Q: What does r2SCAN give for Cs2PtCl2Br2 (space group Pmm2, orthorhombic) (remark: without LO-TO splitting)?
A: The top zone-centre optical mode is 302 1/cm.

Q: What does HISS give for Mg4La2AlInO2 (space group I4/mmm, tetragonal) (remark: without LO-TO splitting)?
A: The top zone-centre optical mode is 452 1/cm.

Task: estimate the HSE06 result for Ba2InPO6 (space group Fm-3m, cubic) (biaxial ε∥ = +1.5%, (001) plane) (remark: without LO-TO splitting).
Answer: top zone-centre optical mode 755 1/cm

Q: What does r2SCAN give for AgCd2TlSe4 (space group I-42m, tetragonal) (remark: without LO-TO splitting)?
A: The top zone-centre optical mode is 186 1/cm.

Q: What does PBEsol give for In7As5Sb2 (space group I-4m2, tetragonal) (remark: without LO-TO splitting)?
A: The top zone-centre optical mode is 213 1/cm.

Q: What does EAM (force field) give for Ti3Al2 (space group R-3m) (remark: without LO-TO splitting)?
A: The top zone-centre optical mode is 257 1/cm.

Task: estimate the LDA result for Li3Sn (space group Fm-3m, cubic) (at 3 GPa) (remark: without LO-TO splitting).
Answer: top zone-centre optical mode 411 1/cm

Q: What does PBEsol give for OsBi2 (space group Pnnm) (remark: without LO-TO splitting)?
A: The top zone-centre optical mode is 178 1/cm.

Q: What does PET-OMat-S (machine-learned potential) give for BaPdZnAl (space group R3m, rhombohedral) (remark: without LO-TO splitting)?
A: The top zone-centre optical mode is 264 1/cm.

In the lab, unstrained ZnO (P63mc) shows a highest zone-centre phonon of 551.7 cm⁻¹ (single crystal, 10 K, inelastic neutron scattering).
Q: What does HSE06 give for ZnO (space group P3m1, trigonal) ((0001)-plane biaxial strain: +2.4%, cell clamped out of plane) (remark: without LO-TO splitting)?
A: The top zone-centre optical mode is 543 1/cm.

Task: estimate the HSE06 result for W2RuNi (space group Pmm2, orthorhombic) (remark: without LO-TO splitting).
Answer: top zone-centre optical mode 240 1/cm

Q: What does HSE06 give for BaMgCu2V2O8 (space group P-3) (remark: without LO-TO splitting)?
A: The top zone-centre optical mode is 889 1/cm.

Q: What does SevenNet-l3i5 (machine-learned potential) give for Sc3Se2O2 (space group C2/m, monoclinic) (remark: without LO-TO splitting)?
A: The top zone-centre optical mode is 389 1/cm.

Q: What does PBEsol give for MgHfSb (space group P4/nmm) (remark: without LO-TO splitting)?
A: The top zone-centre optical mode is 253 1/cm.

Task: estimate the PBEsol result for K2Mg2Si2O7 (space group P-31m) (at 4.5 GPa) (remark: without LO-TO splitting).
Answer: top zone-centre optical mode 952 1/cm

Task: estimate the HSE06 result for D022 VAl3 (-0.8% axial strain in the [100] direction) (remark: without LO-TO splitting).
Answer: top zone-centre optical mode 404 1/cm